[r2SCAN] TaTiGe2Si2 (#22): density = 7.910 g/cm³, mean distance to the nearest neighbour = 2.573 Å, lattice constant a = 4.898 Å, lattice constant b = 8.496 Å, lattice constant c = 8.682 Å, mean distance from the Ta site to its 10 nearest neighbours = 2.747 Å
[PBEsol] TaW3Si8 (Cmmm): density = 9.726 g/cm³, mean distance to the nearest neighbour = 2.616 Å, lattice constant a = 4.553 Å, lattice constant b = 7.895 Å, lattice constant c = 9.092 Å, mean distance from the Ta site to its 10 nearest neighbours = 2.631 Å
[PBE] zincblende ZnS: density = 4.003 g/cm³, mean distance to the nearest neighbour = 2.359 Å, lattice constant a = 5.448 Å, mean distance from the S site to its 4 nearest neighbours = 2.359 Å; vs observed: density = 4.09 g/cm³ (sphalerite), a = 5.405 Å (zincblende)
[PBE] Ga2Tl2S3Se (#6): density = 5.940 g/cm³, mean distance to the nearest neighbour = 2.501 Å, lattice constant a = 4.966 Å, lattice constant b = 3.928 Å, lattice constant c = 10.37 Å, β of the conventional cell = 90.67 °
[PBE+D3(BJ)] HfSiS (#129): density = 8.169 g/cm³, mean distance to the nearest neighbour = 2.574 Å, lattice constant a = 3.497 Å, lattice constant c = 7.932 Å, mean distance from the S site to its 4 nearest neighbours = 2.625 Å; vs observed: a = 3.52, c = 8 Å (tetragonal PbFCl type)
[PBEsol] Sc4GaN5 (#166): density = 4.919 g/cm³, mean distance to the nearest neighbour = 2.203 Å, lattice constant a = 3.138 Å, lattice constant c = 37.94 Å, mean distance from the Ga site to its 6 nearest neighbours = 2.162 Å
[LDA] Ti3LaBa2O9 (#164): density = 6.416 g/cm³, mean distance to the nearest neighbour = 2.120 Å, lattice constant a = 5.561 Å, lattice constant c = 6.776 Å, mean distance from the Ti site to its 6 nearest neighbours = 1.964 Å
[LDA] Co2IrSi6 (#164): density = 6.744 g/cm³, mean distance to the nearest neighbour = 2.276 Å, lattice constant a = 3.790 Å, lattice constant c = 9.471 Å, mean distance from the Ir site to its 8 nearest neighbours = 2.430 Å
[PBE+D3(BJ)] SnCl4 (#13): density = 3.180 g/cm³, lattice constant a = 6.350 Å, lattice constant b = 7.261 Å, lattice constant c = 6.219 Å, β of the conventional cell = 108.4 °, mean distance from the Sn site to its 6 nearest neighbours = 2.495 Å
[PBEsol] Ta3ZrSi4 (#6): density = 9.975 g/cm³, mean distance to the nearest neighbour = 2.515 Å, lattice constant a = 5.040 Å, lattice constant b = 3.779 Å, lattice constant c = 6.524 Å, β of the conventional cell = 90.73 °
[PBEsol] NiCdPb8 (C222): density = 10.94 g/cm³, mean distance to the nearest neighbour = 2.812 Å, lattice constant a = 6.808 Å, lattice constant b = 11.83 Å, lattice constant c = 6.891 Å, mean distance from the Pb site to its first shell of neighbours = 2.787 Å
[PBE] Mg4S2SeTe (#156): density = 2.876 g/cm³, mean distance to the nearest neighbour = 2.535 Å, lattice constant a = 4.237 Å, lattice constant c = 13.66 Å, mean distance from the Mg site to its 4 nearest neighbours = 2.590 Å
[PBE+D3(BJ)] GaInTe2 (#164): density = 5.603 g/cm³, mean distance to the nearest neighbour = 2.696 Å, lattice constant a = 4.188 Å, lattice constant c = 17.16 Å, mean distance from the Te site to its 3 nearest neighbours = 2.774 Å
[r2SCAN] NiCo2Si6 (P-3m1): density = 5.053 g/cm³, mean distance to the nearest neighbour = 2.284 Å, lattice constant a = 3.773 Å, lattice constant c = 9.199 Å, mean distance from the Ni site to its 8 nearest neighbours = 2.329 Å
[PBEsol] HgCaBr3 (#161): density = 5.028 g/cm³, mean distance to the nearest neighbour = 2.915 Å, lattice constant a = 7.351 Å, lattice constant c = 20.34 Å, mean distance from the Br site to its first shell of neighbours = 2.902 Å
[PBEsol] CdMnS2 (P3m1) (remark: not the ground state): density = 4.188 g/cm³, mean distance to the nearest neighbour = 2.419 Å, lattice constant a = 4.031 Å, lattice constant c = 6.524 Å, mean distance from the Mn site to its 4 nearest neighbours = 2.412 Å
[PBE] MoNi2Al (Fm-3m): density = 7.742 g/cm³, mean distance to the nearest neighbour = 2.558 Å, lattice constant a = 5.908 Å, mean distance from the Mo site to its 8 nearest neighbours = 2.558 Å
[PBEsol] CoSc2SiN4 (#187): density = 4.295 g/cm³, mean distance to the nearest neighbour = 1.919 Å, lattice constant a = 3.230 Å, lattice constant c = 9.969 Å, mean distance from the Co site to its 3 nearest neighbours = 1.865 Å
[rev-vdW-DF2] NbSn2S3Se3 (P3m1): density = 5.264 g/cm³, mean distance to the nearest neighbour = 2.612 Å, lattice constant a = 3.657 Å, lattice constant c = 18.07 Å, mean distance from the Nb site to its 6 nearest neighbours = 2.591 Å
[PBEsol] PtCu2Al (R-3m): density = 10.93 g/cm³, mean distance to the nearest neighbour = 2.569 Å, lattice constant a = 2.721 Å, lattice constant c = 24.81 Å, mean distance from the Pt site to its 12 nearest neighbours = 2.687 Å
[PBE] YInN2 (P3m1): density = 5.609 g/cm³, mean distance to the nearest neighbour = 2.211 Å, lattice constant a = 3.733 Å, lattice constant c = 5.684 Å, mean distance from the Y site to its 4 nearest neighbours = 2.252 Å
[PBEsol] CoFeNbSi (#216), under uniaxial strain of -3% in the [110] direction: density = 8.089 g/cm³, mean distance to the nearest neighbour = 2.469 Å, shortest distance from Fe to its first shell of neighbours = 2.469 Å, longest distance from Fe to its first shell of neighbours = 2.542 Å, mean transverse strain = 1.125 %
[PBEsol] B2 ZnAu: density = 14.21 g/cm³, mean distance to the nearest neighbour = 2.710 Å, lattice constant a = 3.130 Å, mean distance from the Au site to its 8 nearest neighbours = 2.710 Å; vs observed: a = 3.152 Å (CsCl type (B2))
[PBEsol] Sn (#194): density = 5.636 g/cm³, mean distance to the nearest neighbour = 2.828 Å, lattice constant a = 4.622 Å, lattice constant c = 15.12 Å, mean distance from the Sn site to its 4 nearest neighbours = 2.832 Å; vs observed: Sn (β, white, I41/amd): density = 7298 kg/m³, or 7.298 g/cm³ (298 K)
[PBEsol] L13 CuPt3: density = 18.95 g/cm³, mean distance to the nearest neighbour = 2.709 Å, lattice constant a = 5.419 Å, lattice constant b = 7.686 Å, lattice constant c = 2.730 Å, mean distance from the Cu site to its 12 nearest neighbours = 2.719 Å
[PBE] L12 FePd3 (#221), -2.4% (001) biaxial strain: density = 10.80 g/cm³, mean distance to the nearest neighbour = 2.683 Å, shortest distance from Fe to its first shell of neighbours = 2.683 Å, longest distance from Fe to its first shell of neighbours = 2.759 Å, strain normal to the (001) plane = 3.032 %
[PBE] Ir2EuGe2 (#139): density = 12.14 g/cm³, mean distance to the nearest neighbour = 2.634 Å, lattice constant a = 4.197 Å, lattice constant c = 10.58 Å, mean distance from the Ir site to its 4 nearest neighbours = 2.480 Å; vs observed: a = 4.172, c = 10.543 Å (CeAl2Ga2 type)
[PBEsol] H2ZnSiO4 (Pm): density = 4.507 g/cm³, mean distance to the nearest neighbour = 1.355 Å, lattice constant a = 4.325 Å, lattice constant b = 2.813 Å, lattice constant c = 4.841 Å, β of the conventional cell = 94.00 °
[PBEsol] Al4NiRu2Ir (#25): density = 9.021 g/cm³, mean distance to the nearest neighbour = 2.525 Å, lattice constant a = 3.004 Å, lattice constant b = 4.138 Å, lattice constant c = 8.307 Å, mean distance from the Ru site to its 14 nearest neighbours = 2.735 Å
[PBEsol] NiRb2F6 (#225), +2% (001) biaxial strain: density = 3.774 g/cm³, mean distance to the nearest neighbour = 2.058 Å, shortest distance from F to its first shell of neighbours = 1.789 Å, longest distance from F to its first shell of neighbours = 1.791 Å, strain normal to the (001) plane = -1.749 %
[PBE] MnCuS2 (#166) (remark: not the ground state): density = 4.885 g/cm³, mean distance to the nearest neighbour = 2.491 Å, lattice constant a = 3.531 Å, lattice constant c = 17.25 Å, mean distance from the S site to its 6 nearest neighbours = 2.494 Å
[PBE] fergusonite NbYO4 (#15): density = 5.410 g/cm³, mean distance to the nearest neighbour = 1.960 Å, lattice constant a = 7.139 Å, lattice constant b = 11.09 Å, lattice constant c = 5.127 Å, β of the conventional cell = 132.0 °; vs observed: density = 5.52 g/cm³, a = 7.645, b = 10.999, c = 5.317 Å (structure refinement by Weitzel & Schröcke, on the paper's own axes)